crystal; symmetry; measured; theory; result
BaGe; Cmcm; a = 5.057, b = 11.942, c = 4.299 Å (on the paper's own axes); PBEsol; "density 5.522 g/cc; mean nearest-neighbor separation 3.003 angstrom; unit-cell parameter a 4.980 angstrom; cell parameter along the b axis 11.96 angstrom; lattice parameter c 4.239 angstrom; average distance from the Ge site to its 2 nearest neighbors 2.615 angstrom"
WCSi; I4mm; -; r2SCAN; "density 9.828 g/cc; mean nearest-neighbor separation 2.146 angstrom; unit-cell parameter a 2.956 angstrom; lattice parameter c 8.662 angstrom; average distance from the C site to its 10 nearest neighbors 2.556 angstrom"
Li2PtSb; F-43m; -; PBEsol; "density 8.886 g/cc; mean nearest-neighbor separation 2.718 angstrom; unit-cell parameter a 6.276 angstrom; average distance from the Sb site to its 8 nearest neighbors 2.718 angstrom"
Li4I3Cl; Pm-3m; -; PBEsol; "density 3.878 g/cc; mean nearest-neighbor separation 2.875 angstrom; unit-cell parameter a 5.750 angstrom; average distance from Cl to its 6 nearest neighbors 2.875 angstrom; average distance from I to its 6 nearest neighbors 2.875 angstrom"